DFT results

We ran LAK on Mg<sub>5</sub>Pb (#155) and found that its theoretical E<sub>g</sub> is 0.0 eV.
We ran HSEsol on PbSi<sub>7</sub> (#6) and found that its theoretical E<sub>g</sub> is 0.0 eV.
When pyrargyrite Ag<sub>3</sub>SbS<sub>3</sub> (at 1.5 GPa) is calculated with GGA-PBEsol, the theoretical E<sub>g</sub> is 0.6 eV. As measured, Ag3SbS3 (R3c) at ambient pressure has a band gap of 1.91 eV (single crystal, 300 K, optical absorption edge).
When CsTlNb<sub>2</sub>O<sub>7</sub> (#123) (at 2 GPa) is calculated with optB88-vdW, the theoretical E<sub>g</sub> is 0.0 eV.
We ran GGA-PBE on Ta2CrN3 (P-62m) (at 12 GPa) and found that its theoretical E<sub>g</sub> is 0.0 eV.
We ran WC on CuPt-ordered GaP<sub>0.5</sub>As<sub>0.5</sub> (#160) (+0.5% uniaxial strain along [11-20]) and found that its theoretical E<sub>g</sub> is 0.6 eV. Experimentally, unstrained GaP0.5As0.5 (alloy, F-43m) has a band gap of 2.0 eV (300 K).
We ran HSE06@PBE on ordered Ba<sub>0.5</sub>Ca<sub>0.5</sub>HfO<sub>3</sub> (#123) and found that its theoretical E<sub>g</sub> is 5.5 eV.
We ran LAK on CdO (F-43m) (+1.5% biaxial strain in the (001) plane, other dimensions held) and found that its theoretical E<sub>g</sub> is 0.1 eV. In experiments on CdO (Fm-3m), the optical gap is 2.29 eV (polycrystal, direct, Burstein-shifted, electron concentration 0.9 to 1.6e20 cm-3, photocurrent quantum yield spectra).
When RhIrO<sub>4</sub> (#65) is calculated with r²SCAN, the theoretical E<sub>g</sub> is 0.0 eV.
We ran TASK on NaCl-type AgCl (-0.5% biaxial strain in the (001) plane) and found that its theoretical E<sub>g</sub> is 2.4 eV. Measurements on unstrained AgCl (Fm-3m) find a band gap of 3.25 eV (indirect).
When rocksalt PbTe (-1% biaxial strain in the (110) plane) is calculated with GLLB-SC, the theoretical E<sub>g</sub> is 1.4 eV. Measurements on unstrained PbTe (rock salt, Fm-3m) find a band gap of 0.32 eV (300 K, earlier experiment).
When ordered In<sub>0.25</sub>Al<sub>0.5</sub>Ga<sub>0.25</sub>As<sub>0.75</sub>Sb<sub>0.25</sub> (#1) (P1 order with 54% unlike pairs) is calculated with HSE, the theoretical E<sub>g</sub> is 1.3 eV.
When CsC<sub>8</sub> (#191) is calculated with GGA-PBEsol, the theoretical E<sub>g</sub> is 0.0 eV. In experiments on CsC8 (phase not stated), the band gap is 0 eV (a metal, no gap).
When Si<sub>2</sub>CO<sub>6</sub> (#5) (-1.5% biaxial strain in the (001) plane) is calculated with PBE0@PBE, the theoretical E<sub>g</sub> is 9.3 eV.
When ordered GeSe<sub>0.5</sub>Te<sub>0.5</sub> (#166) (at 1.5 GPa) is calculated with B3LYP, the theoretical E<sub>g</sub> is 1.0 eV.
We ran HSE on Na<sub>2</sub>SeO<sub>4</sub> (#70) (+2.4% uniaxial strain along [001]) and found that its theoretical E<sub>g</sub> is 5.2 eV.